Simulation summary

Formula	Symmetry	Case	Theory	Remark	Result	observed
rhombohedral InNaO<sub>2</sub>	R-3m, No. 166	-	DFT-r2SCAN	-	change of the mean refractive index with pressure -1.79 10⁻³ per GPa; largest stress-optic coefficient 3.59 per TPa; largest acousto-optic figure of merit for longitudinal sound 1.65 10⁻¹⁵ s³/kg; largest Brillouin figure n⁷p²/ρv 30.2 10⁻⁹ m² s/kg	-
tetragonal Au<sub>6</sub>CaP<sub>2</sub>	I4/mmm, No. 139	-	r²SCAN+rVV10	-	energy of formation -0.25 eV/atom	-
Ca3PbS4	R-3m	-	DFT-HSE06	-	net moment 0.00 μB/atom	-
cubic AlIrLi<sub>2</sub>	Fm-3m, No. 225	-	DFT-PBE	-	energy of formation -0.22 eV/atom	-
ZnW2O5Cl4	I-4m2	-	r²SCAN+D4	-	calculated band gap 0.79 eV	-
3R-MoS<sub>2</sub>	R3m, No. 160	-	HSE06+D3	-	electronic permittivity 12.07; lowest optical vibration at Γ 308 cm⁻¹; highest vibration at Γ, with the longitudinal shift 502 cm⁻¹	MoS2 (2H, P63/mmc): electronic permittivity = 6.25 (single crystal, along c, 298 K, infrared reflectance)
triclinic As<sub>8</sub>O<sub>11</sub>	P1, No. 1	-	r²SCAN with independent particles and G0W0's gap, where absorption reaches 1 per μm	by direct transitions alone, 0.25 eV above the indirect gap	photon energy at which absorption reaches 1 per μm 3.79 eV	-
NbNiP2	P63/mmc	-	DFT-r2SCAN	-	volume 14.5 Å³/atom	NbNiP2 (Pnma): volume = 13.78 Å³/atom (diffraction)
Nb2GeH2	I4/mmm	-	DFT-PBE	-	density 7.58 g/cm³; energy above competing phases 95 meV/atom; cohesive energy 4.67 eV/atom; states at Fermi level 0.56 per eV per atom	-
orthorhombic AuCdPb<sub>2</sub>O<sub>6</sub>	Cmmm, No. 65	wavelength: 633, thickness: 200	DFT-PBEsol	-	contrast of the reflectance between polarisations at 633 nm 17 points	-
tetragonal Ir<sub>2</sub>KSb<sub>2</sub>	I4/mmm, No. 139	-	r²SCAN+rVV10	-	volume 24.7 Å³/atom	-
trigonal Zr<sub>2</sub>S<sub>3</sub>Cl	P3m1, No. 156	-	rev-vdW-DF2	-	energy of formation -1.67 eV/atom	-